{"compound": "Y3Ni8Rh", "space_group": "R-3m, no. 166", "method": "r²SCAN", "distance between nearest nickel atoms [Å]": 2.41, "NN Ni–Rh separation [Å]": 2.61, "NN Y–Ni separation [Å]": 2.84}
{"compound": "FeIrPt2", "space_group": "Cmmm, no. 65", "method": "r²SCAN", "average interband contribution to Im(ε) in the 800–2500 nm range": 50}
{"compound": "titania", "space_group": "Pnma, no. 62", "method": "r²SCAN", "calculated Eg^dir [eV]": 2.62, "experiment": "TiO2 (anatase, I41/amd): smallest direct gap 3.98 eV (experiment quoted from earlier work)"}
{"compound": "Y2ScZnO", "space_group": "P4/mmm, no. 123", "method": "r²SCAN", "shear modulus [GPa]": 64.3, "Young's modulus E [GPa]": 156, "Poisson's ratio (μ)": 0.22, "calculated density [g/cm3]": 5.20, "incompressibility K [GPa]": 91.3, "universal anisotropy index (5G_V/GR + KV/KR − 6)": 0.09}
{"compound": "Sc3RhZn3Ge2", "space_group": "P-62m, no. 189", "method": "r²SCAN", "scandium 3d occupation number per atom": 1.9, "occupied Sc 3d band centre relative to EF [eV]": -2.00, "rhodium 4d occupation number per atom": 8.7, "occupied Rh 4d band centre relative to EF [eV]": -2.29, "zinc 3d occupation number per atom": 9.9, "occupied Zn 3d band centre relative to EF [eV]": -7.29}
{"compound": "CaZn17Al", "space_group": "R3m, no. 160", "method": "r²SCAN", "spectral position of the reflectivity minimum [nm]": 720, "reflectance at the local minimum of the reflection spectrum [%]": 74}
{"compound": "Co2Ta9S6", "space_group": "P-62m, no. 189", "method": "r²SCAN", "Im ε_inter at ħω = 0.5 eV": 32, "Im ε_inter at ħω = 0.75 eV": 22, "Im ε_inter at ħω = 1 eV": 21, "Im ε_inter at ħω = 1.25 eV": 21, "Im ε_inter at ħω = 1.5 eV": 21, "Im ε_inter at ħω = 2 eV": 19}
{"compound": "HfZr2Co2", "space_group": "P4/mbm, no. 127", "method": "r²SCAN", "DOS at EF [per eV per atom]": 1.11}
{"compound": "C6H6ClN", "space_group": "Pnma", "method": "r2SCAN+rVV10", "splitting of the top two valence bands [eV]": 0.00}
{"compound": "Sc6TiRh5", "space_group": "Cmmm, no. 65", "method": "r²SCAN", "max. atomic-sphere spin moment ms [Bohr magnetons]": 1.39}
{"compound": "VFeAl12", "space_group": "Amm2, no. 38", "method": "r²SCAN", "ωp [eV]": 2.53, "root-mean-square Fermi velocity [×10⁵ m/s]": 3.62, "interconnect figure of merit ρλ [×10⁻¹⁶ Ω m²]": 31.5, "lowest Drude plasma frequency [eV]": 2.28, "plasma frequency along the direction where it is highest [eV]": 2.77, "figure of merit ρλ along the optimal transport axis [×10⁻¹⁶ Ω m²]": 27.1}
{"compound": "Tl3F4", "space_group": "R-3m, no. 166", "method": "r2SCAN shifted to the HSE06 gap", "photon energy hν at the 1 per micron onset of direct absorption [eV]": 3.87, "calculated absorption onset relative to the band gap [eV]": 0.07, "photon energy hν at the 10 per micron onset of direct absorption [eV]": 4.00, "linear absorption coefficient (direct transitions, 589 nm) [per μm]": 0.00, "limiting efficiency of a 0.5-micrometre-thick solar cell based on the direct absorption spectrum [%]": 0.1}
{"compound": "Fe3Ge2O8", "space_group": "P21/c", "method": "r2SCAN+U", "avg. Bader charge (Fe) [e]": 1.82, "avg. Bader charge (Ge) [e]": 2.47, "avg. Bader charge (O) [e]": -1.30}
{"compound": "Sr2Co2P2N", "space_group": "C2/m", "method": "r²SCAN", "shear modulus [GPa]": 50.3, "Young's modulus E [GPa]": 124, "Poisson's ratio (μ)": 0.23, "calculated density [g/cm3]": 5.03, "incompressibility K [GPa]": 74.8, "universal anisotropy index (5G_V/GR + KV/KR − 6)": 0.58}
{"compound": "Nb6FeAs2", "space_group": "P-62m, no. 189", "method": "r²SCAN", "avg. Bader charge (Nb) [e]": 0.71, "avg. Bader charge (Fe) [e]": -1.29, "avg. Bader charge (As) [e]": -1.48}
{"compound": "HgBeTe2", "space_group": "P-4m2", "method": "r2SCAN+rVV10 shifted to the HSE06 gap", "refractive index extrapolated to infinite wavelength": 3.00, "high-frequency dielectric constant ε∞": 8.98, "refractive index at a wavelength of 589 nm": 3.52, "Δn(λ → ∞)": 0.096, "589 nm birefringence": 0.097, "photon energy hν at the 1 per micron onset of direct absorption [eV]": 1.58}